First-principles data

Crystal  Symmetry  Theory  Result  lab value
LiCs2AsS4  Fddd, No. 70  r²SCAN+rVV10  volume 30.4 Å³ per atom  -
BeBC  P-3m1, No. 164  DFT-PBE  density 2.67 g/cm³; energy above competing phases 304 meV/atom; cohesive energy 5.80 eV/atom; states at Fermi level 0.02 per eV per atom  -
NaBi3O4I2  Cmcm  DFT-PBE  calculated band gap 1.82 eV  -
half-Heusler ZnLiAs  -  DFT-r2SCAN  shear modulus 47 GPa; Young's modulus 112 GPa  -
NaOH  P212121  DFT-PBE  volume 11.8 Å³ per atom  NaOH (P21/m): volume 10.98 Å³/atom (diffraction)
Cd2Mg2LiP3  P2_1/m, No. 11  DFT-PBEsol  energy of formation -0.40 eV per atom  -
Y2S3  Pnma  r²SCAN+rVV10  density 4.25 g/cm³; energy above competing phases -39 meV/atom; cohesive energy 6.01 eV/atom  Y2S3 (P21/m): cohesive energy 5.91 eV per atom (heats of formation); Y2S3 (δ, P21/m): density 3.87 g/cm³
GdNaRb2Cl6  P2_1/c, No. 14  PET-OMat, Reuss's bound at 300 K (on a structure that the potential relaxed and DFT didn't)  Reuss bulk modulus at 300 K by a learned potential 15 GPa  -